Task: estimate the hybrid DFT (HSE06) result for TlInP2Se6 (P-1, No. 2) (remark: it relaxed far from the starting structure).
Answer: average volume per atom 30.2 Å³ per atom
Experimentally, it has a volume of 26.06 Å³/atom (175 K, diffraction).

Task: estimate the LAK result for zinc-blende AlAs (F-43m, No. 216).
Answer: unit-cell parameter a 5.732 Å
In the lab, it shows a = 5.662 Å (cubic).

Q: What does vdW-DF-cx give for CeCo3B2 (P6/mmm, No. 191)?
A: The enthalpy of formation is -0.53 eV/atom.

Q: What does PBE+D3 give for ordered Ba0.9Sr0.1TiO3 (P4, No. 75)?
A: The enthalpy of formation is -3.19 eV/atom.

Task: estimate the HSE06+D3 result for Fe2B2O5 (P-1) (remark: D3 may have made this false; in its own antiferromagnetic order).
Answer: net spin moment 0.00 μB per atom

Task: estimate the PET-OMat (a learned potential that was trained on PBE), at its own relaxed structure and not DFT's result for stibnite Sb2S3 (Pnma, No. 62).
Answer: enthalpy of formation -0.25 eV/atom
Measurements on it find a formation enthalpy of -36 kcal/mol (298 K).

Q: What does BEEF-vdW give for Cs (Im-3m, No. 229)?
A: The net spin moment is 0.00 μB per atom.

Q: What does optB86b-vdW give for C15 ZrMo2 (Fd-3m, No. 227)?
A: The elastic modulus C33 is 265 GPa, the elastic modulus C44 is 64.6 GPa and the elastic modulus C66 is 64.6 GPa.

Task: estimate the rev-vdW-DF2 result for Pt2Al3 (P-3m1, No. 164).
Answer: enthalpy of formation -1.00 eV/atom
As measured, it has a formation enthalpy of -475 kJ/mol (quoted from the de Boer and Pretorius compilations).

Q: What does r²SCAN+rVV10 give for CsBa2SnS4Cl (P21/c, No. 14)?
A: The average volume per atom is 30.7 Å³ per atom.
In experiments on CsBa2SnS4Cl (P21/c), the volume is 30.44 Å³/atom (153 K, diffraction).

Q: What does r²SCAN+D3 give for BN (F-43m)?
A: The Γ-point TO mode frequency is 1053 cm-1.
Experiment gives it a zone-centre TO phonon of 1055 cm⁻¹ (cubic, polycrystal, Raman scattering).

Q: What does hybrid DFT (HSE06) give for CsSc(SeO3)2 (Pnma)?
A: The calculated electronic band gap is 5.89 eV.
As measured, CsSc(SeO3)2 (Pnma) has an optical gap of 5.2 eV (298 K, UV-vis diffuse reflectance).

Q: What does hybrid DFT (HSE06) give for Na3Sn2ClF6 (R-3c, No. 167) (on the r2SCAN structure)?
A: The calculated minimum direct band gap is 4.47 eV.

Task: estimate the HSE06+D3 result for zinc-blende CdS (F-43m).
Answer: polycrystalline shear modulus G 17.0 GPa, isotropic modulus of elasticity E 46.9 GPa, orientation-averaged Poisson's ratio 0.382, elastic modulus C11 78.1 GPa, elastic modulus C12 60.1 GPa and elastic modulus C13 60.1 GPa
As measured, CdS (P63mc) has a Young's modulus of 42 GPa. As measured, CdS (hexagonal, P63mc) has a shear modulus of 15 GPa (293 K, polycrystal average from single-crystal data) and a Poisson's ratio of 0.38 (293 K, polycrystal average from single-crystal data).

Q: What does BEEF-vdW give for Tl2TeBr6 (P4/mnc)?
A: The calculated minimum direct band gap is 2.42 eV.
As measured, it has an optical gap of 2.06 eV (optical).

Task: estimate the vdW-DF-cx result for C15 LuFe2 (Fd-3m, No. 227).
Answer: average volume per atom 14.4 Å³ per atom

Task: estimate the r²SCAN0 result for Tl2Hg3Se4 (C2/c, No. 15) (on the r2SCAN+rVV10 structure).
Answer: calculated electronic band gap 2.61 eV
In the lab, it shows an optical gap of 1.57 eV (at an unstated temperature).

Q: What does DFT-PBEsol give for VOCl (Pmmn, No. 59) (remark: in its own antiferromagnetic order)?
A: The net spin moment is 0.00 μB per atom.

Task: estimate the HSEsol result for SmRh2 (Fd-3m) (remark: 4f moments left out).
Answer: net spin moment 0.00 μB per atom
Experimentally, it has a saturation moment per atom of 0.11 μB (polycrystal, 2 K, vibrating sample magnetometry at 5 T).

Q: What does revTPSS give for Bi2CdS4 (C2/m, No. 12)?
A: The unit-cell parameter a is 13.113 Å, the lattice parameter b is 3.984 Å, the c-axis length is 14.710 Å and the unit-cell angle β is 116.10 degrees.
When Bi2CdS4 (C2/m) is measured, a = 13.12, b = 3.986, c = 14.623 Å (single crystal, 296.2 K, single-crystal X-ray diffraction, on the paper's own axes).

Task: estimate the HISS result for BaAl4Se7 (Pc, No. 7) (on the r2SCAN+rVV10 structure).
Answer: calculated minimum direct band gap 3.74 eV

Q: What does CAM-B3LYP give for Cs2CdGe3S8 (P212121) (on the r2SCAN+rVV10 structure)?
A: The calculated minimum direct band gap is 6.16 eV.
As measured, it has a band gap of 3.38 eV (orthorhombic).

Q: What does hybrid DFT (HSE06) give for diopside (CaMgSi2O6)?
A: The electronic part of the relative permittivity (ε_el) is 2.77.

Q: What does HSEsol give for berndtite (SnS2) (P-3m1, No. 164) (remark: the highest polar mode's)?
A: The Γ-point TO mode frequency is 357 cm-1.

Task: estimate the r²SCANh result for Zn2GeO4 (R-3, No. 148) (on the r2SCAN structure).
Answer: calculated electronic band gap 3.68 eV
In the lab, it shows a band gap of 4.9 eV (300 K).

Task: estimate the vdW-DF2 result for 211 MAX phase V2AlC (remark: the same as without the splitting, since it is a metal in vdW-DF2).
Answer: highest vibrational frequency at Γ including longitudinal-transverse optical splitting 635 cm-1

Q: What does r²SCAN+rVV10 give for CdCl2 (R-3m)?
A: The enthalpy of formation is -1.43 eV/atom.
In the lab, CdCl2 (R-3m) shows a formation enthalpy of -389 kJ/mol (298 K).

Task: estimate the r²SCAN0 result for orthorhombic GdFeO3.
Answer: calculated minimum direct band gap 5.13 eV
Experiment gives GdFeO3 (Pnma) a band gap of 2.18 eV (powder, UV-vis diffuse reflectance).

Q: What does revTPSS give for OsSe2 (Pa-3)?
A: The calculated electronic band gap is 0.00 eV.

Q: What does DFT-PBEsol give for wurtz-stannite Cu2ZnSiS4?
A: The unit-cell parameter a is 7.272 Å, the lattice parameter b is 6.353 Å and the c-axis length is 6.074 Å.
In the lab, it shows a = 7.437, b = 6.4, c = 6.139 Å (single crystal, 296 K, single-crystal X-ray diffraction, on the paper's own axes).

Q: What does BLYP give for Tl2CeP2S7 (P21/c, No. 14) (remark: it relaxed far from the starting structure)?
A: The unit-cell parameter a is 10.254 Å, the lattice parameter b is 6.941 Å, the c-axis length is 23.463 Å and the unit-cell angle β is 111.84 degrees.

Task: estimate the hybrid DFT (HSE06) result for Aurivillius-phase SrBi2Nb2O9 (Cmc21, No. 36) (remark: the highest polar mode's).
Answer: Γ-point TO mode frequency 903 cm-1